crystal  space group  case  functional  remark  result  measured
trigonal KRb3Tl4S4  P3m1  -  DFT-LDA  -  average electron effective mass 0.28 m0  -
Cu<sub>2</sub>CdTiS<sub>4</sub>  No. 121  -  N12  -  C33 94.02 GPa; C44 25.80 GPa; polycrystalline Poisson's ratio ν (Hill average) 0.374; longitudinal sound velocity v<sub>l</sub> (polycrystalline) 4.888 km/s; v<sub>t</sub> (polycrystal) 2.195 km/s; Debye temperature from elastic wave velocities 273.1 K  -
W<sub>2</sub>MoS<sub>6</sub>  No. 8  +2.4% biaxial strain in the (001) plane, other dimensions held  r²SCAN+D3(BJ)  -  energy relative to the unstrained structure 9.712 meV per atom; average of the two in-plane principal stresses (tension taken as positive) 3.384 GPa  -
FrKI<sub>2</sub>  No. 166  -  r²SCAN+rVV10  -  average electron effective mass 0.33 m0  -
La<sub>2</sub>ZnNiO<sub>6</sub>  No. 148  on the lattice of La2ZnPtO6  r²SCAN+rVV10  -  theoretical minimum direct band gap 1.379 eV  -
PdGe  No. 198  at 10 GPa  PET-OMAD-S (machine-learned potential)  -  atomic volume 14.4 A^3/atom  PdGe (Pnma) at ambient pressure: volume = 15.75 Å³/atom (diffraction)
Sc2O2S  P63/mmc  -  DFT (PBEsol)  -  min. optical phonon freq. at Γ (imag. as negative) 100.3 1/cm; orientation-averaged phonon thermal conductivity at 300 K 15.71 W/(m·K); κ<sub>L</sub> perpendicular to c at 300 K 17.66 W/(m·K); phonon thermal conductivity along the c-axis at 300 K 11.81 W/(m·K); direction-averaged lattice contribution to the thermal conductivity at 300 K with every element isotopically pure 15.89 W/(m·K)  -
Ti2Zr2GeSi  P4mm  -  MACE-MPA-0 (machine-learned potential)  without LO-TO splitting  ω<sub>max</sub>(Γ) 341 1/cm  -
Sr<sub>6</sub>CuN  No. 12  on the lattice of Sr6AuN  r2SCAN meta-GGA  without LO-TO splitting  ω<sub>max</sub>(Γ) 265 1/cm  -
BaYAgSe<sub>3</sub>  No. 63  -  HSE06 hybrid DFT  without LO-TO splitting  ω<sub>max</sub>(Γ) 192 1/cm  -
ZnSc2SnN4  I-4  -  r2SCAN meta-GGA  without LO-TO splitting  ω<sub>max</sub>(Γ) 638 1/cm  -
ZrTaSi  Imma  -  r2SCAN meta-GGA  -  heat of formation -0.48 eV/atom  -
Be2PbSiP4  I-4  -  PET-OMat-S (machine-learned potential)  -  atomic volume 18.9 A^3/atom  -
RuPd<sub>2</sub>NiGe<sub>2</sub>  No. 115  -  HSE06 hybrid DFT  -  heat of formation -0.42 eV/atom  -
InAl2GaAsSb3  Pm  -  r²SCAN+D3(BJ)  -  average electron effective mass 0.15 m0  -
Al<sub>2</sub>S<sub>2</sub>Se  No. 44  -  PBEsol+D3(BJ)  -  average electron effective mass 0.40 m0  -